Simulation summary

Crystal; Space group; Case; Method; Volume per atom [Å^3/atom]; experimental value
Cu3N; Pm-3m; -1.5% uniaxial strain along [111]; PBEsol; 14; unstrained Cu3N (Pm-3m): volume = 13.87 Å³/atom (diffraction)
KNaSnPbBr6; R3, rhombohedral; -; PET-OMat-S (machine-learned potential); 37; -
Sr3InO; Pm-3m, cubic; -2% biaxial strain in the (001) plane; AM05; 27; -
Ga5P2As2Sb; R3m; -; PET-OMAD-S (machine-learned potential); 23; -
LaAgOS; Cmme; -; MACE-MPA-0 (machine-learned potential); 20; LaAgOS (P4/nmm): volume = 18.74 Å³/atom (diffraction)
Cu2SnS3; Cmc21; -; PBEsol; 20; Cu2SnS3 (Cc): volume = 20.06 Å³/atom (293 K, diffraction)
In2GaAsSb2; P3m1, trigonal; -; SG4; 30; -
V4GaGe; P4/mmm; -2% biaxial strain in the (001) plane; mBEEF; 13; -
ordered Mg0.5Cd0.5Sc; Fm-3m, cubic; -; TPSS; 22; -
VMoGe4; Cmmm, orthorhombic; -; LAK; 15; -
Rb2AuBr; R3m, rhombohedral; -; PBEsol; 40; -
SrCaSn; Pnma, orthorhombic; -; HSE06; 35; volume = 35.12 Å³/atom (diffraction)